USbTe (P4/nmm): calculated and measured properties

Net moment
- calculated, PBEsol+SOC: 0.693 μB/atom
- calculated, LDA (VWN): 0.827 μB/atom
- calculated, rVV10+SOC: 0.742 μB/atom
- calculated, DFT (PBEsol): 0.835 μB/atom
- calculated, DFT (PBE): 0.873 μB/atom
- calculated, AM05: 0.822 μB/atom
- calculated, r2SCAN meta-GGA: 0.909 μB/atom
- calculated, WC: 0.839 μB/atom
- calculated, HSE03: 0.896 μB/atom
- calculated, TM: 0.875 μB/atom
- calculated, r2SCAN+rVV10: 0.907 μB/atom
- calculated, HSE06 hybrid DFT: 0.936 μB/atom
- calculated, DFT-LDA: 0.829 μB/atom
- experiment: 0.6433 μB (saturation moment per atom, 2 K, vibrating-sample magnetometry)
- experiment: 0.64 μB (saturation moment per atom, 5 K, spontaneous moment from easy-axis magnetisation)

Band gap
- calculated, DFT (PBE): 0.00 eV
- calculated, HSE06 hybrid DFT: 0.00 eV
- calculated, PBEsol+SOC: 0.00 eV
- calculated, WC: 0.00 eV
- calculated, r2SCAN meta-GGA: 0.00 eV
- calculated, HSE03: 0.00 eV
- calculated, AM05: 0.00 eV
- calculated, DFT (PBEsol): 0.00 eV
- calculated, TM: 0.00 eV
- calculated, rVV10+SOC: 0.00 eV
- calculated, LDA (VWN): 0.00 eV
- calculated, r2SCAN+rVV10: 0.00 eV
- calculated, DFT-LDA: 0.00 eV
- experiment: 0 eV (a metal, no gap)